Computed values

Formula & Space group & System & experiment & Theory & Result \\
\hline
ReMoS4 & - & sheet, on the lattice of ReMoSe4 & - & DFT (r2SCAN) & net spin moment 0.10 μB per atom \\
PtPdSi₂ & Pmn2₁, No. 31 & under biaxial strain of -3% in the (001) plane & - & DFT (PBE) & unit-cell parameter a 3.472 angstrom; cell length b 5.451 angstrom; c-axis lattice parameter 6.252 angstrom; ρ_calc 10.04 g cm⁻³; avg. NN distance r_NN 2.428 angstrom; minimum first-shell distance around Si 2.420 angstrom \\
ordered CGe₀.₅Si₂.₅ & Cm, No. 8 & - & - & DFT (PBEsol) & average distance from the C site to its 4 nearest neighbors 1.905 angstrom \\
Sb₂Te₃ & - & two-dimensional structure, uniaxial ε = +1.6% along the shortest lattice translation & - & DFT (PBEsol) & valence band maximum below the vacuum level 4.96 eV \\
SnSc2Te4 & - & sheet & - & hybrid DFT (HSE06) & valence band maximum below the vacuum level 5.54 eV \\
SbBN₂ & C2/m, No. 12 & under biaxial strain of +1.2% in the (100) plane & - & B3LYP & theoretical minimum direct energy gap 1.864 eV \\
rhombohedral SbI₃ & R3̄, No. 148 & under biaxial strain of +1% in the (0001) plane & unstrained SbI3 (R-3): volume 42.20 Å³/atom (diffraction) & PET-OMat-S+D3(BJ) (machine-learned potential) & mean atomic volume 40.9 A^3/atom \\
PtNiCu & P3m1, No. 156 & - & - & MACE-MPA-0 (machine-learned potential) & bulk modulus B_0 187 GPa \\